ordered InP₀.₃₇₅As₀.₆₂₅ (Amm2, orthorhombic), Amm2-ordered, unlike-pair fraction 42% | HSE06 | calculated minimum direct band gap: 0.716 eV
O2 Sn1 (P3₂21, trigonal) | PBE0@PBE | calculated minimum direct band gap: 4.009 eV; vs measured: O2 Sn1 (P42/mnm): band gap = 3.6 eV (n-type)
ordered Ge₀.₂₅Si₀.₇₅ (P3m1, trigonal), (0001) in-plane biaxial strain of +3%, no out-of-plane cell relaxation | HSE06@PBE | calculated minimum direct band gap: 0.714 eV
ordered Na₀.₅Li₀.₅NbO₃ (R3, rhombohedral) | HSE06@PBE | calculated minimum direct band gap: 5.095 eV
O5 Sn1 W1 (Cc, monoclinic), uniaxially strained by -3% along [010], zero transverse strain | HSE06@PBE | calculated minimum direct band gap: 3.432 eV
cubic BaSnO₃, Amm2 symmetry before relaxation | GW (G0W0@PBE) | calculated minimum direct band gap: 2.510 eV; vs measured: smallest direct gap = 3.5 eV (cubic perovskite, approximate)
O4 Sc1 Ta1 (Cmc2₁, orthorhombic), uniaxially strained by +3% along [010], zero transverse strain | PBEsol | calculated minimum direct band gap: 3.172 eV
moganite (SiO2) (C2/c) | WC | calculated minimum direct band gap: 5.932 eV; vs measured: SiO2 (P42/mnm): optical gap = 8.75 eV (single crystal, 290 K, optical absorption threshold)
RbZn4As3 (P4/mmm) | TPSS (remark: doubtful: the gap is so narrow that the bands may be crossed or inverted) | calculated minimum direct band gap: 0.110 eV; vs measured: band gap = 0.58 eV (polycrystal, Arrhenius fit of intrinsic resistivity above 595 K)
Pt1 S4 Sn1 (P3m1, trigonal) | GW (G0W0@LDA) | calculated minimum direct band gap: 2.089 eV
InGaS2 (P-6m2), +2.25% biaxial strain in the (0001) plane, other dimensions held | PBE+D3(BJ) | calculated minimum direct band gap: 0.695 eV
Na1 Nb1 S2 (P6₃/mmc, hexagonal), ε_biax = -3% in the (11-20) plane | PBEsol | calculated minimum direct band gap: 1.454 eV
K4ZnP2 (R-3m) | HSEsol | calculated minimum direct band gap: 1.704 eV
ε-InSe, (0001) in-plane biaxial strain of -2.4%, no out-of-plane cell relaxation | PBE+D3(BJ) | calculated minimum direct band gap: 0.626 eV; vs measured: unstrained InSe (P-6m2): band gap = 1.31 eV (4 K, near-band-edge photoluminescence peak)
GaScAlInN4 (Cm) | PBE | calculated minimum direct band gap: 2.006 eV
Cu1 Li1 S1 (F-43m, cubic), P = 12 GPa | GW (G0W0@PBE) | calculated minimum direct band gap: 1.984 eV
CdSnO2 (P4mm) | PBEsol0 | calculated minimum direct band gap: 2.244 eV
MgCdS2 (P3m1) | GW (G0W0@PBE) | calculated minimum direct band gap: 3.176 eV
Mo4SSe7 (Cm), at 2 GPa | LDA | calculated minimum direct band gap: 1.070 eV
CdHgS2 (P3m1) | B3LYP | calculated minimum direct band gap: 1.409 eV
Ge3Si3N8 (P-6), -3% biaxial strain in the (0001) plane | PBE+D3 | calculated minimum direct band gap: 3.621 eV
ordered Sn₀.₂₅Ge₀.₂₅Si₀.₅O₂ (Cmmm, orthorhombic) | PBE+D3(BJ) | calculated minimum direct band gap: 2.549 eV
ilmenite-type LiAsO₃ | HSE06@PBE | calculated minimum direct band gap: 5.689 eV
Ba4Y2ScGaSe10 (Cm) | PBEsol | calculated minimum direct band gap: 1.031 eV